cubic Sr₂ZrSnO₆ (Fm3̄m)
functional: MS2
calculated smallest direct gap: 4.643 eV

NaInO2 (R-3m), +0.8% biaxial strain in the (0001) plane
functional: HSE06@PBE
calculated smallest direct gap: 3.284 eV
measured: unstrained NaInO2 (R-3m): band gap 3.85 eV (powder, diffuse reflectance)

tetragonal strontium tungstate, +1.2% strain applied along the [001] axis
functional: HSE06@PBE
calculated smallest direct gap: 6.229 eV

Ti3Si3N8 (P-6)
functional: HSEsol
calculated smallest direct gap: 3.275 eV

rhombohedral Zn₂SnGeO₆ (R3)
functional: PBE+D3
calculated smallest direct gap: 1.205 eV

W3MoO12 (P4), -2% biaxial strain in the (001) plane
functional: HSE06@PBE
calculated smallest direct gap: 2.572 eV

monoclinic ordered InSe₀.₅S₀.₅ (Pm), -1% strain applied along the [100] axis
functional: PBEsol+D3(BJ)
calculated smallest direct gap: 0.471 eV

monoclinic InAl₂Sb₃ (Cm)
functional: HSE06@PBE
calculated smallest direct gap: 1.263 eV

CsTlF2 (P4/mmm)
functional: HSEsol
calculated smallest direct gap: 4.444 eV

orthorhombic indium monosulfide
functional: GW (G0W0 from PBE)
calculated smallest direct gap: 2.213 eV
measured: smallest direct gap 2.45 eV (single crystal, 290 K, electroreflectance)

monoclinic ordered Ta₁.₅Nb₀.₅O₅ (Pm)
functional: LDA+U
calculated smallest direct gap: 2.708 eV

rhombohedral Cd₇S₆Se (R3m), under biaxial strain of -0.5% in the (0001) plane
functional: DFT-PBE
calculated smallest direct gap: 0.660 eV

rock-salt NaF (Fm-3m)
functional: GW (G0W0 from PBE)
calculated smallest direct gap: 11.09 eV
measured: band gap 11.5 eV (approximate value)

cubic zinc sulfide
functional: HSE06@PBE
calculated smallest direct gap: 3.182 eV
measured: band gap 3.54 eV (zincblende, 300 K, direct)

germanium monosulfide, nanosheet, at the lattice parameters of GeSe
functional: DFT-HSE06
calculated smallest direct gap: 2.130 eV

trigonal Cu₂AlGaO₄ (P3̄m1), at a pressure of 3 GPa
functional: HSEsol
calculated smallest direct gap: 4.006 eV

BP, sheet
functional: DFT-PBEsol
calculated smallest direct gap: 0.863 eV

tetragonal ordered Zr₀.₂₅Ti₀.₇₅O₂ (P4̄m2), under biaxial strain of -3.6% in the (110) plane
functional: DFT-r2SCAN
calculated smallest direct gap: 2.538 eV

triclinic TeSe₅ (P1), -3% strain applied along the [001] axis
functional: GLLB-SC
calculated smallest direct gap: 0.847 eV

rhombohedral LuTeF (R3̄m)
functional: HSE06@PBE
calculated smallest direct gap: 1.579 eV

trigonal MgCdHgSe₃ (P3m1), under biaxial strain of -0.8% in the (112̄0) plane
functional: PBEsol+D3(BJ)
calculated smallest direct gap: 0.393 eV

monoclinic Li₂HfWO₆ (C2), [001] axis strained by +1.6%, remaining dimensions unchanged
functional: DFT-PBE
calculated smallest direct gap: 3.557 eV

tetragonal Li₄CaN₂ (I4₁/amd), under biaxial strain of -1.2% in the (001) plane
functional: PBE+D3(BJ)
calculated smallest direct gap: 1.655 eV

monoclinic ordered Mg₀.₄Zn₀.₆O (Cm)
functional: DFT-PBE
calculated smallest direct gap: 1.741 eV
measured: Mg0.4Zn0.6O (alloy, wurtzite, P63mc): optical gap 4.35 eV (film, 298 K, approximate, excitonic absorption edge, barrier layers, optical transmittance)

HfGeSiO6 (P2)
functional: rSCAN
calculated smallest direct gap: 5.165 eV

quartz (silica) (P3₂21), under biaxial strain of -1.5% in the (0001) plane
functional: DFT-PBEsol
calculated smallest direct gap: 6.038 eV
measured: unstrained SiO2 (P42/mnm): optical gap 8.75 eV (single crystal, 290 K, optical absorption threshold)

cubic tin dioxide (Fd3̄m)
functional: DFT-HSE06
calculated smallest direct gap: 3.300 eV
measured: SnO2 (rutile, P42/mnm): band gap 3.7 eV

sellaite (magnesium fluoride)
functional: DFT-HSE06
calculated smallest direct gap: 9.155 eV
measured: band gap 12.0 eV

trigonal CdIn₂SnO₆ (P3̄m1)
functional: DFT-HSE06
calculated smallest direct gap: 0.732 eV

Ti₄S₄Te₃Se, nanosheet
functional: HSEsol
calculated smallest direct gap: 0.183 eV

tetragonal CdSnMgO₃ (P4mm)
functional: DFT-r2SCAN
calculated smallest direct gap: 1.445 eV

Ruddlesden–Popper KLaTiO₄, under biaxial strain of -1.6% in the (001) plane
functional: DFT-r2SCAN
calculated smallest direct gap: 3.064 eV
measured: unstrained KLaTiO4 (P4/nmm): band gap 4.09 eV (powder)